{"formula": "Ga₂Al₂PAs₃", "sg": "Fmm2", "xc": "r2SCAN meta-GGA", "computed largest energy gap near the Fermi level [eV]": 1.614, "computed energy separation between the highest filled and lowest empty states [eV]": 1.614}
{"formula": "MgPb2S2Se", "sg": "I4/mmm", "case": "P substituting for Se, 1 in 5", "xc": "r2SCAN+rVV10", "remark": "doubtful: the cells may be in different spin or electronic states, so their differences needn't come from the stated change", "computed largest energy gap near the Fermi level [eV]": 1.275}
{"formula": "Cd₆STe₅", "sg": "P3m1", "case": "point defect V_Cd⁰ (site 4 of 6), 36 atoms/cell", "xc": "r2SCAN meta-GGA", "remark": "doubtful", "computed largest energy gap near the Fermi level [eV]": 0.642}
{"formula": "Sc2S3", "sg": "Fddd", "case": "In substituting for Sc (site 2 of 2), 1 in 16", "xc": "HISS", "computed largest energy gap near the Fermi level [eV]": 2.499, "computed energy separation between the highest filled and lowest empty states [eV]": 2.499, "experiment": "undoped Sc2S3 (Fddd): band gap = 2.8 eV"}
{"formula": "Li₃VOF₅", "sg": "P1", "case": "point defect v_F⁰ (site 3 of 5), 30 atoms/cell", "xc": "DFT (PBEsol)", "computed largest energy gap near the Fermi level [eV]": 2.914, "computed energy separation between the highest filled and lowest empty states [eV]": 0.000}
{"formula": "In2AlAs3", "sg": "P1", "xc": "HSE06 hybrid DFT", "computed largest energy gap near the Fermi level [eV]": 1.028, "computed energy separation between the highest filled and lowest empty states [eV]": 1.028}
{"formula": "Zn₄S₃Te", "sg": "Cm", "case": "point defect V_Te⁰ (site 1 of 2), 32 atoms/cell", "xc": "HSE06 hybrid DFT", "computed largest energy gap near the Fermi level [eV]": 1.951, "computed energy separation between the highest filled and lowest empty states [eV]": 1.951}
{"formula": "Pb₈Se₅Te₃", "sg": "P2/m", "case": "point defect Al_Pb (site 3 of 4), 1-in-16 replacement", "xc": "HSE06 hybrid DFT", "computed largest energy gap near the Fermi level [eV]": 0.748, "computed energy separation between the highest filled and lowest empty states [eV]": 0.000}
{"formula": "24R-SiC", "sg": "R3m", "xc": "PBE0", "computed largest energy gap near the Fermi level [eV]": 3.346, "computed energy separation between the highest filled and lowest empty states [eV]": 3.346, "experiment": "band gap = 2.73 eV (24R, indirect, exciton energy gap (exciton binding energy not added), low temperature, optical absorption and luminescence)"}
{"formula": "β-OsP₄", "sg": "P1̄", "xc": "HSE06 hybrid DFT", "computed largest energy gap near the Fermi level [eV]": 2.068, "computed energy separation between the highest filled and lowest empty states [eV]": 2.068, "experiment": "band gap = 0.6 eV (h, triclinic, powder, 450 to 500 K, thermal gap, twice the resistivity activation energy, resistivity vs temperature)"}
{"formula": "Na₂SrO₂", "sg": "P3̄m1", "case": "point defect Y_Sr, 1-in-6 replacement", "xc": "HSE06 hybrid DFT", "computed largest energy gap near the Fermi level [eV]": 3.448, "computed energy separation between the highest filled and lowest empty states [eV]": 0.000}
{"formula": "Li₇TaO₆", "sg": "R3", "case": "point defect Co_Li (site 1 of 3), 1-in-14 replacement", "xc": "HSE06 hybrid DFT", "remark": "doubtful", "computed largest energy gap near the Fermi level [eV]": 2.542}
{"formula": "ilmenite NiTiO₃", "sg": "R3̄", "xc": "DD-RSH-CAM", "remark": "not the ground state", "computed largest energy gap near the Fermi level [eV]": 5.118, "computed energy separation between the highest filled and lowest empty states [eV]": 5.118, "largest local spin magnetic moment μ_spin [Bohr magnetons]": 1.836, "experiment": "ordered moment = 2.25 μB (for Ni)"}
{"formula": "In₂PbBr₆", "sg": "R3", "case": "point defect Hg_In (site 1 of 2), 1-in-8 replacement", "xc": "HSE06 hybrid DFT", "computed largest energy gap near the Fermi level [eV]": 2.184, "computed energy separation between the highest filled and lowest empty states [eV]": 0.000, "net magnetic moment of the simulation cell (spin only) [Bohr magnetons]": 1, "largest local spin magnetic moment μ_spin [Bohr magnetons]": 0.128}
{"formula": "Al₈As₇Sb", "sg": "Cm", "case": "point defect V_As⁰ (site 1 of 7), 48 atoms/cell", "xc": "LAK", "computed largest energy gap near the Fermi level [eV]": 0.516, "computed energy separation between the highest filled and lowest empty states [eV]": 0.000}
{"formula": "α-quartz SiO₂", "case": "point defect Re_Si, 1-in-9 replacement", "xc": "r2SCAN0", "computed largest energy gap near the Fermi level [eV]": 3.832, "computed energy separation between the highest filled and lowest empty states [eV]": 3.832, "net magnetic moment of the simulation cell (spin only) [Bohr magnetons]": 1, "experiment": "undoped SiO2 (quartz, P3121): band gap = 9.0 eV (approximate)"}
{"formula": "dicalcium stannate (Ca2SnO4)", "sg": "Pbam", "case": "rhenium-for-tin substitution, 1-in-4 replacement", "xc": "DD-RSH-CAM", "remark": "doubtful", "computed largest energy gap near the Fermi level [eV]": 3.880, "experiment": "undoped Ca2SnO4 (Pbam): band gap = 5.05 eV"}
{"formula": "Th₃N₄", "sg": "R3̄m", "xc": "r2SCAN+D3(BJ)-ATM+SOC", "computed largest energy gap near the Fermi level [eV]": 1.673, "computed energy separation between the highest filled and lowest empty states [eV]": 1.673, "experiment": "band gap = 1.7 eV"}
{"formula": "BeZnSe₂", "sg": "P4̄m2", "case": "point defect I_Se, 1-in-16 replacement", "xc": "HSE06 hybrid DFT", "computed largest energy gap near the Fermi level [eV]": 2.925, "computed energy separation between the highest filled and lowest empty states [eV]": 0.000}
{"formula": "Ga₇Te₁₀", "sg": "R32", "xc": "DFT-LDA", "computed largest energy gap near the Fermi level [eV]": 0.823, "computed energy separation between the highest filled and lowest empty states [eV]": 0.823}
{"formula": "chalcopyrite AgGaSe2", "sg": "I-42d", "case": "Fe substituting for Ga, 25% Fe", "xc": "HSE06 hybrid DFT", "remark": "doubtful", "computed largest energy gap near the Fermi level [eV]": 1.331, "computed energy separation between the highest filled and lowest empty states [eV]": 1.331, "experiment": "undoped AgGaSe2 (I-42d): band gap = 1.7 eV (optical absorption edge)"}
{"formula": "Zn₆Se₅Te", "sg": "P3m1", "xc": "HSE06 hybrid DFT", "computed largest energy gap near the Fermi level [eV]": 1.528, "computed energy separation between the highest filled and lowest empty states [eV]": 1.528}
{"formula": "Sc3In2Ga2N7", "sg": "R3m", "case": "Si substituting for N (site 3 of 7), 4.76% Si", "xc": "r2SCANh", "remark": "doubtful: the run may have ended in a false, metastable or unconverged electronic or spin state", "computed largest energy gap near the Fermi level [eV]": 0.265, "computed energy separation between the highest filled and lowest empty states [eV]": 0.000}
{"formula": "Ni₄ZnO₅", "sg": "C2/m", "case": "point defect V_O⁰ (next to 4 Ni and 2 Zn), 30 atoms/cell", "xc": "HSE06 hybrid DFT", "remark": "not the ground state", "computed largest energy gap near the Fermi level [eV]": 1.769, "computed energy separation between the highest filled and lowest empty states [eV]": 0.250, "net magnetic moment of the simulation cell (spin only) [Bohr magnetons]": 22, "largest local spin magnetic moment μ_spin [Bohr magnetons]": 1.734}